formula	space group	case	functional	remark	result	experiment
SnBi$_{3}$O$_{7}$	C222$_{1}$	-	r2SCAN meta-GGA	-	largest atomic moment 0.22 μB; magnetisation 0.00 T; lead of parallel spins over the best other order -5 meV per magnetic atom	-
V$_{2}$Ba$_{2}$TlCsO$_{8}$	P3	(01$\bar{1}$2) slab	r2SCAN meta-GGA	perhaps lowered by a distortion	surface energy 0.4 J/m2	-
Ti$_{3}$CN$_{2}$	C2/m	-	r2SCAN meta-GGA	-	phonon-limited resistivity at 300 K along the best direction in r2SCAN 14.29 μΩ cm	-
Cd$_{2}$SrAs$_{2}$	P$\bar{3}$m1	(01$\bar{1}$1) slab	r²SCAN+rVV10	-	ionization energy 4.0 eV	-
FeMgPrCaO$_{6}$	P2$_{1}$	-	r2SCAN meta-GGA	4f moments left out	net moment 0.0 μB/atom	-
SnMg$_{2}$O$_{4}$	Cmmm	temperature: 300	r2SCAN meta-GGA	-	lattice thermal conductivity along c at 300 K by the Boltzmann equation in r2SCAN 11.05 W/(m K); rise in the lattice thermal conductivity in r2SCAN at 300 K with one isotope of each element 1.6 %	-
Ru$_{4}$TaZr$_{2}$Er	P4/mmm	-	r2SCAN meta-GGA	-	bulk modulus 192 GPa	-
MgBe2N2	P-3m1	-	HSE06 hybrid DFT	-	calculated band gap 5.4 eV	-
Na5(CN2)2(N3)	I4/mmm	-	r²SCAN, of the electrons alone, at long wavelengths	-	birefringence 0.030; refractive index 1.641	-
Na$_{2}$SbAsSeS$_{3}$	P1	-	r²SCAN+rVV10	-	volume 24 Å³/atom	-
InRe$_{5}$Y$_{3}$	P6$_{3}$/mmc	-	r2SCAN meta-GGA	-	energy of formation -0.2 eV/atom	-
Ba2Sc2SnS6	P-1	-	r2SCAN meta-GGA	-	volume 26 Å³/atom	-
Bi2GeTe4	R-3m	-	HSE06+D3	-	volume 30 Å³/atom	volume 29.61 Å³/atom (diffraction)
Al$_{2}$Co$_{4}$O$_{9}$	P$\bar{3}$c1	-	r2SCAN meta-GGA	-	shear modulus 165 GPa; Young's modulus 411 GPa	-
MnSi$_{3}$P$_{5}$	P1	-	r2SCAN meta-GGA	-	bulk modulus 122 GPa	-
NbTi$_{2}$Si	Cmcm	-	r2SCAN meta-GGA	-	energy of formation -0.5 eV/atom	-